We ran PBEsol on Mg2CdZnS4 (space group Pm) and found that its volume is 22 Å³ per atom.

When a two-dimensional structure of 1T-platinum diselenide (space group P3̄m1) (3 ML) is calculated with rVV10 (remark: doubtful: the gap is so narrow that the bands may be crossed or inverted), the theoretical smallest direct gap is 0.653 eV.

We ran PBE+D3(BJ) on a neutral bismuth-on-selenium antisite defect (site 6 of 6) in monoclinic BiSb₃Se₆ (space group Cm) (relative to the pure elements, supercell of 30 atoms) and found that its formation energy is 1.9 eV.

When monoclinic W₃MoS₄Te₄ (space group Pm) is calculated with r2SCAN+D3(BJ), the volume is 22 Å³ per atom.

We ran r2SCAN on orthorhombic YNiC₂ (space group Amm2) and found that its lattice constant a is 3.609 Å, its lattice constant b is 4.490 Å, its lattice constant c is 5.985 Å, its density is 5.878 g/cm³, its mean distance to the nearest neighbour is 1.825 Å and its shortest distance between two atoms is 1.368 Å. Experiment gives it a = 3.572, b = 4.507, c = 6.032 Å (single crystal, 320 K, single-crystal X-ray diffraction, on the paper's own axes).

When a neutral antimony-on-aluminum antisite defect in tetragonal InAl₂Sb₃ (space group I4̄m2) (30 atoms per supercell) is calculated with r2SCAN, the mean outward shift of the defect site's first shell of neighbours is 0.268 Å and the largest shift of a host atom is 0.278 Å.

We ran r2SCAN on Cd substituting for In (site 6 of 6) in In3As2Sb (space group P1) (1 in 12) and found that its lattice constant a is 4.401 Å, its lattice constant b is 7.653 Å, its lattice constant c is 11.73 Å, its mean distance from the doped site to its 4 nearest neighbours is 2.677 Å and its change in volume per atom is -0.591 %.

We ran r2SCAN on a neutral Si-on-As antisite in chalcopyrite MgSiAs2 (space group I-42d) (32-atom cell) and found that its net spin moment of the cell is 1 μB and its largest spin moment on one atom is 0.202 μB.

When rhombohedral antimony selenide (space group R3̄m) is calculated with SevenNet-0+D3(BJ) (machine-learned potential), the volume is 26 Å³ per atom. Experimentally, Sb2Se3 (Pnma) has a volume of 27.09 Å³/atom (diffraction).

We ran PBEsol on a neutral antimony-on-aluminum antisite defect (next to 4 Sb) in monoclinic Ga₃Al₂As₂Sb₃ (space group Cm) (30 atoms per supercell) (remark: doubtful) and found that its net spin moment of the cell is 0.214 μB and its largest spin moment on one atom is 0.031 μB.

When a two-dimensional structure of ordered Sn₀.₅Ge₀.₅Se₂ is calculated with SCAN, the electron affinity is 5.5 eV.

When trigonal GeSi₂C₂Sn(112̄0) (space group P3m1) (thickness t = 5.2 Å) is calculated with PBEsol, the surface energy is 1.0 J/m².

We ran LDA on a neutral germanium monovacancy (next to 4 Si) in tetragonal ordered Sn₀.₁Si₀.₄Ge₀.₅ (space group I4̄) (relative to the pure elements, supercell of 40 atoms) (remark: doubtful: it includes the strain energy of another functional's geometry) and found that its formation energy is 3.7 eV.

When a neutral selenium monovacancy (next to 3 Mo) in hexagonal TaMoSe₄ (space group P6̄m2) (relative to the pure elements, supercell of 24 atoms) is calculated with LDA (remark: doubtful: it includes the strain energy of another functional's geometry), the formation energy is 3.5 eV.

When a neutral arsenic-on-indium antisite defect in cubic ordered InSb₀.₇₅As₀.₂₅ (space group P4̄3m) (relative to the pure elements, supercell of 32 atoms) is calculated with vdW-DF-cx (remark: doubtful: it includes the strain energy of another functional's geometry), the formation energy is 1.3 eV.

We ran PET-OMat-S (machine-learned potential) on Ga2AlAsSb2 (space group P3m1) (remark: without LO-TO splitting) and found that its highest zone-center phonon is 343 cm⁻¹.

We ran PBEsol on a neutral Ba vacancy in KNa4Ba (space group P-6m2) (36-atom cell) and found that its mean outward shift of the defect site's first shell of neighbours is 0.012 Å and its largest shift of a host atom is 0.268 Å.

When a two-dimensional structure of CdCl2-type cobalt chloride (space group R3̄m) (3 ML) is calculated with rev-vdW-DF2, the cleavage energy is 0.2 J/m².

When a two-dimensional structure of monoclinic ordered MoS₁.₅Se₀.₅ (space group C2/m) (number of layers: 1) is calculated with PBE+D3(BJ) (remark: doubtful), the ionization energy is 5.5 eV.

When delafossite silver chromite (space group R3̄m) is calculated with PET-OMat-S (machine-learned potential) (remark: not the ground state), the volume is 13 Å³ per atom. In the lab, it shows a volume of 11.90 Å³/atom (diffraction).

When orthorhombic MgSn₄GeO₆ (space group Pmm2) is calculated with HSEsol, the theoretical band gap is 0.6 eV.

We ran PW91 on the (100) surface of LaIr2As2 (space group P4/nmm) (8.7 Å film) and found that its work function is 4.0 eV.

When a neutral nitrogen monovacancy (site 3 of 4) in monoclinic HfTi₅N₆ (space group P2/m) (24 atoms per supercell) is calculated with r2SCAN, the mean outward shift of the defect site's first shell of neighbours is 0.056 Å and the largest shift of a host atom is 0.086 Å.

When BaZrTe6 (space group Amm2) is calculated with PBE+D3(BJ), the lattice constant a is 4.310 Å, the lattice constant b is 4.330 Å, the lattice constant c is 26.09 Å, the density is 6.779 g/cm³, the mean distance to the nearest neighbour is 3.088 Å and the mean spacing of the layers is 13.05 Å.

We ran HSE06 on tetragonal ordered Sr₀.₅Ca₀.₅(110) (space group P4/mmm) (thickness t = 14.4 Å) and found that its work function is 2.6 eV.

We ran PBEsol on trigonal ordered Si₀.₅Ge₀.₂₅Sn₀.₂₅(112̄0) (space group P3m1) (8.1 Å layer with hydrogen surface passivation) and found that its electron affinity is 3.4 eV.

When rhombohedral silver indium telluride (AgInTe₂) (space group R3̄m) is calculated with PBEsol, the formation energy is -0.2 eV per atom. In the lab, AgInTe2 (I-42d) shows a formation enthalpy of -0.2982 eV/atom (powder, 298 K, solid-state EMF at 420-489 K).

When bismuth substituting for nickel in cubic perovskite potassium nickel trifluoride (1 out of 6) is calculated with PBEsol (remark: doubtful: the moment doesn't fit the electron count, so bands are partly filled on this k-mesh), the theoretical widest gap near the Fermi level is 0.997 eV and the theoretical gap between filled and empty levels is 0.000 eV. When undoped KNiF3 (cubic perovskite, Pm-3m) is measured, the band gap is 6.2 eV (approximate value).

We ran PBEsol on A15 Nb₃Pb (remark: doubtful) and found that its density of states within about 0.4 eV of the Fermi level is 1.045 states/eV per atom.

We ran MACE-MPA-0 (machine-learned potential) on trigonal IrCo₂ (space group P3̄m1) and found that its bulk modulus is 258 GPa.

When orthorhombic Al₂GaP₂As(010) (space group Imm2) (thickness t = 17.6 Å) is calculated with PBEsol+D3(BJ), the electron affinity is 4.5 eV.

We ran HSE06@PBE on a two-dimensional structure of rhombohedral tungsten disulfide (4 ML) (remark: doubtful) and found that its electron affinity is 3.6 eV.